The (010) surface of Pb3Sn2Se2Te3 (Imm2) (12.5 Å thick film) was studied in DFT-HSE06, where its calculated band gap equals 0.87 eV.

Within DFT-PBE, CaGe2O5 (P-1) is found to have a V/N of 11.9 Å^3/atom. Experimentally, it has a volume of 11.35 Å³/atom (diffraction).

Within AM05, Cs4I3Br (Im-3m) is found to have a formation energy from the elements of -1.91 eV per atom.

Within PBEsol+D3(BJ), the (100) surface of tetragonal GeO2 (11.2 Å thick film) is found to have a CBM depth below vacuum of 6.56 eV.

Within DFT (LDA), a 2D sheet of WSTe (P6_3mc) (1 monolayer) (remark: doubtful) is found to have an ionization potential of 4.64 eV.

Within r2SCAN+rVV10, a 2D sheet of In3GaSe3S (Pm) (1 monolayer) is found to have a CBM effective mass of 0.20 mₑ.

Within DFT (LDA), GeCr2SiSe6 (R3) is found to have a magnetization M of 0.60 μB/atom.

Within DFT-PBEsol, neutral S_{i} in Zn2SSe (R3m) (28-atom cell, chemical potentials of the pure elements) is found to have a formation energy of 1.82 eV.

N_{O} (site 1 of 4) in LaTaO4 (Cmc2_1) (6.25% N-doped) was studied in DFT-PBE, where its unit-cell parameter a equals 3.989 angstrom, its cell parameter along the b axis equals 14.98 angstrom, its unit-cell parameter c equals 5.653 angstrom, its average bond length at the dopant site (2 nearest neighbors) equals 2.037 angstrom and its ΔV_atom/V_atom equals 0.111 %.

CdZn3O4 (Pm) was studied in SevenNet-0 (machine-learned potential), where its V/N equals 13.5 Å^3/atom.

The (10-11) surface of PtCu (R-3m) (9.2 Å film) was studied in DFT (LDA), where its electron work function equals 5.59 eV.

Neutral H_{i} in HfZrSi2O8 (I-4m2) (36-atom cell, chemical potentials of the pure elements) was studied in r2SCAN+D3(BJ) (remark: doubtful: it includes the strain energy of another functional's geometry), where its formation energy equals 3.24 eV.

The (0001) surface of quartz (SiO2) (P3_121) (5.5 Å thick film) was studied in DFT-PBE, where its calculated band gap equals 3.70 eV. In the lab, bulk SiO2 (quartz, P3121) shows a band gap of 9.0 eV (approximate).

Within PBE+D3, the (11-20) surface of Sn2GeSi (R3m) (6.4 Å film, hydrogen-capped) is found to have an ionization potential of 4.45 eV.

Within DFT-PBE, GaAlN2 (P3m1) is found to have a calculated band gap of 2.96 eV.

A neutral Hf-on-Ti antisite in Hf3Ti2Ga3 (P63/mcm) (32-atom cell) was studied in DFT-PBEsol, where its average DOS within approximately ±0.4 eV of the Fermi level equals 0.847 states/eV per atom and its spin polarisation in the vicinity of the Fermi level equals -4.42 %.

A slab model of the (110) surface of TlI (roughly 15 angstroms thick) was studied in WC, where its ionization potential equals 5.38 eV.

Within DFT-PBEsol, P_{Ge} (site 1 of 3) in Pb2Si3Ge5 (I-4m2) (10% P-doped) is found to have an average DOS within approximately ±0.4 eV of the Fermi level of 0.205 states/eV per atom.

Within r2SCAN+rVV10, a sheet of SnPt2S6 (C2/m) (1 layer) (remark: doubtful: it includes the strain energy of another functional's geometry) is found to have a formation energy from the elements of -0.48 eV per atom.

Within DFT-PBEsol, Ag_{Hf} in TiHfO4 (F-43m) (1/4 substitution) is found to have a calculated width of the largest electronic gap close to EF of 3.573 eV and a calculated HOMO-LUMO gap of 0.219 eV. Experiment gives TiHfO4 (orthorhombic, Pbcn) an optical gap of 3.42 eV (nanostructure, nanocrystalline sputtered film, allowed indirect transition, optical transmission).

Within DFT (LDA), the (110) surface of IrNi2Cu (Pmmm) (4.2 Å thick film) is found to have an average DOS within approximately ±0.2 eV of the Fermi level of 1.636 states/eV per atom, a spin polarisation in the vicinity of the Fermi level of -16.53 % and a maximum local spin moment of 0.473 μ_B.

Within DFT-r2SCAN, Ga_{Si} in 2H-SiC (P6_3mc) (1/18 substitution) is found to have a calculated width of the largest electronic gap close to EF of 2.574 eV and a calculated HOMO-LUMO gap of 0.000 eV. In experiments on undoped SiC (2H, P63mc), the band gap is 3.3 eV.

Ga3AlAs4 (P3m1) was studied in PET-OMat-S (machine-learned potential), where its V/N equals 23.7 Å^3/atom.

C54 TiGe2 (Fddd) was studied in DFT-PBEsol, where its formation energy from the elements equals -0.53 eV per atom.